Computed values

Experimentally, AuI (P42/ncm) has a volume of 32.48 Å³/atom (diffraction). PBE+D3(BJ) predicts that gold(I) iodide (P4₂/ncm) has a volume per atom of 31 A^3/atom.
As measured, ZnS (P63mc) has a volume of 19.81 Å³/atom (diffraction). GGA-PBEsol predicts that 2H-zinc sulfide has a volume per atom of 19 A^3/atom.
GGA-PBEsol predicts that ordered Hf₀.₄Ti₀.₆N (C2/m) has a volume per atom of 10 A^3/atom.
SevenNet-0 (machine-learned potential) predicts that Si₄C₃Ge (Amm2) ([010] axis strained uniaxially by +1.6%) has a volume per atom of 13 A^3/atom.
Experiment gives AlPO4 (I-4) a volume of 12.94 Å³/atom (diffraction). PBE+D3 gives aluminum phosphate (I-4) a volume per atom of 15 A^3/atom.
SevenNet-0+D3(BJ) (machine-learned potential) gives ordered MoS₀.₅Se₁.₅ (P3m1) (-1.5% equibiaxial strain in (0001)) a volume per atom of 19 A^3/atom.
GGA-PBEsol gives BAlPSb (P3m1) (at 4 GPa) a volume per atom of 18 A^3/atom.
Measurements on MgO (Fm-3m) at ambient pressure find a volume of 9.35 Å³/atom (300 K, diffraction). rigid-ion Morse (force field) predicts that magnesium oxide (Fm-3m) (under 20 GPa) has a volume per atom of 9 A^3/atom.
Experiment gives CuInSe2 (I-42d) a volume of 24.24 Å³/atom (diffraction). GGA-PBEsol predicts that copper indium diselenide (P-4m2) has a volume per atom of 24 A^3/atom.
rigid-ion Morse (force field) gives BaAl₂SnO₆ (R32) a volume per atom of 11 A^3/atom.
GGA-PBEsol predicts that B₅P₃As₂ (R3m) (+2% equibiaxial strain in (0001)) has a volume per atom of 13 A^3/atom.
PET-OMAD-S (machine-learned potential) predicts that ordered Hg₀.₇₅Cd₀.₂₅ (P6₃/mmc) has a volume per atom of 22 A^3/atom.
GGA-PBEsol predicts that ordered In₀.₅Ga₀.₅As (Cm) ([010] axis strained uniaxially by +2.4%) has a volume per atom of 26 A^3/atom.
In the lab, SrCd (Pm-3m) shows a volume of 32.07 Å³/atom (diffraction). r²SCAN gives CsCl-type SrCd a volume per atom of 33 A^3/atom.
As measured, Pt (Fm-3m) has a volume of 15.08 Å³/atom (diffraction). GGA-PBEsol gives fcc platinum a volume per atom of 15 A^3/atom.
Experimentally, unstrained InS (Pnnm) has a volume of 23.29 Å³/atom (diffraction). PBE+D3(BJ) gives indium monosulfide (C2/m) (+3% equibiaxial strain in (010)) a volume per atom of 24 A^3/atom.
LDA predicts that Sc₃In₂Ga₃ (P-6m2) has a volume per atom of 20 A^3/atom.
In experiments on BaPbO3 (C2/m), the volume is 15.47 Å³/atom (diffraction). GGA-PBEsol gives tetragonal BaPbO3 (I4/mcm) a volume per atom of 16 A^3/atom.
In the lab, unstrained CoFe (Pm-3m) shows a volume of 11.66 Å³/atom (diffraction). MEAM (force field) predicts that CoFe (Cm) ([100] axis strained uniaxially by +2.4%) has a volume per atom of 12 A^3/atom.
In the lab, CsHgBr3 (Pm-3m) at ambient pressure shows a volume of 38.42 Å³/atom (diffraction). GGA-PBE predicts that CsHgBr₃ (Pm-3m) (under 0.5 GPa) has a volume per atom of 36 A^3/atom.
PBE+D3(BJ) gives TiSnS₄ (P2/m) a volume per atom of 20 A^3/atom.
GGA-PBEsol gives ScIn₂YN₄ (P3m1) (-1.5% equibiaxial strain in (11-20)) a volume per atom of 15 A^3/atom.
PBEsol+U predicts that manganese aluminum (Pm-3m) has a volume per atom of 12 A^3/atom.
GGA-PBE gives Tm₂Pr₃Fe₂ (C2/c) a volume per atom of 26 A^3/atom.